Simulation summary

Formula, Space group, System, Theory, Remark, Result, lab value
WC-type niobium nitride, -, at 12 GPa, DFT (PBEsol), -, a 2.899 Å; lattice constant c 2.829 Å; ρ 8.623 g cm⁻³; mean nearest-neighbor separation 2.191 Å; min. N–1NN distance 2.191 Å; distance from N to its farthest first-shell neighbor 2.191 Å, "NbN (WC type, P-6m2) at ambient pressure: a = 2.95 Å (Nb-rich limit of homogeneity range); NbN (phase not stated) at ambient pressure: density 8.4 g/cm³ (298 K)"
monoclinic LiAg3Ir2O6, C2/m, -3% uniaxial strain along [010], DFT (PBE), -, a 5.409 Å; unit cell dimension b 8.975 Å; lattice constant c 6.643 Å; ρ 8.693 g cm⁻³; mean nearest-neighbor separation 2.055 Å; min. Ag–1NN distance 2.122 Å, "LiAg3Ir2O6 (C2/m): a = 5.275, b = 9.137, c = 6.483 Å (powder XRD, on the paper's own axes)"
monoclinic Zn2Ge2AsP3, C2, at 3 GPa, DFT (r2SCAN), -, a 12.01 Å; unit cell dimension b 5.428 Å; lattice constant c 5.448 Å; ρ 4.650 g cm⁻³; mean nearest-neighbor separation 2.326 Å; min. As–1NN distance 2.396 Å, -
In2GaAlN4, Pm, +1% biaxial strain in the (010) plane, DFT (PBE), -, a 5.523 Å; unit cell dimension b 3.328 Å; lattice constant c 5.924 Å; ρ 5.831 g cm⁻³; mean nearest-neighbor separation 2.000 Å; min. N–1NN distance 1.912 Å, -
AlB2N3, Cmc21, -, DFT (PBE), -, a 2.733 Å; unit cell dimension b 14.73 Å; lattice constant c 4.373 Å; ρ 3.419 g cm⁻³; mean nearest-neighbor separation 1.616 Å; min. B–1NN distance 1.560 Å, -
orthorhombic YScIn2N4, Fmmm, -, DFT (PBE), -, a 6.664 Å; unit cell dimension b 9.543 Å; lattice constant c 13.22 Å; ρ 6.629 g cm⁻³; mean nearest-neighbor separation 2.321 Å; min. N–1NN distance 2.282 Å, -
Hf3CN2, C2/m, -, DFT (r2SCAN), -, a 16.72 Å; unit cell dimension b 3.222 Å; lattice constant c 5.587 Å; ρ 13.47 g cm⁻³; mean nearest-neighbor separation 2.257 Å, -
rhombohedral ScYLu2O6, R32, -, DFT (PBEsol), doubtful, a 5.681 Å; lattice constant c 14.18 Å; min. Lu–1NN distance 2.144 Å; distance from Lu to its farthest first-shell neighbor 2.192 Å, -
orthorhombic FeCoPtNi, Pmmm, +1.6% biaxial strain in the (010) plane, DFT (PBEsol), -, a 3.641 Å; unit cell dimension b 3.539 Å; lattice constant c 3.744 Å; ρ 12.69 g cm⁻³; mean nearest-neighbor separation 2.539 Å; min. Co–1NN distance 2.539 Å, -
KInTe2, I4/mcm, -, DFT (PBE), -, a 8.823 Å; lattice constant c 7.449 Å; ρ 4.686 g cm⁻³; mean nearest-neighbor separation 3.077 Å; min. K–1NN distance 3.724 Å; distance from K to its farthest first-shell neighbor 3.755 Å, "a = 8.52, c = 7.39 Å"
orthorhombic V9Ga2Sn, Pmmm, -, DFT (PBE), -, a 4.840 Å; unit cell dimension b 4.869 Å; lattice constant c 14.53 Å, -
orthorhombic NbMo2ReS8, Imm2, +1.5% biaxial strain in the (010) plane, PBE+D3(BJ), -, a 3.208 Å; unit cell dimension b 24.06 Å; lattice constant c 5.558 Å; ρ 5.631 g cm⁻³; mean nearest-neighbor separation 2.409 Å; min. S–1NN distance 2.394 Å, -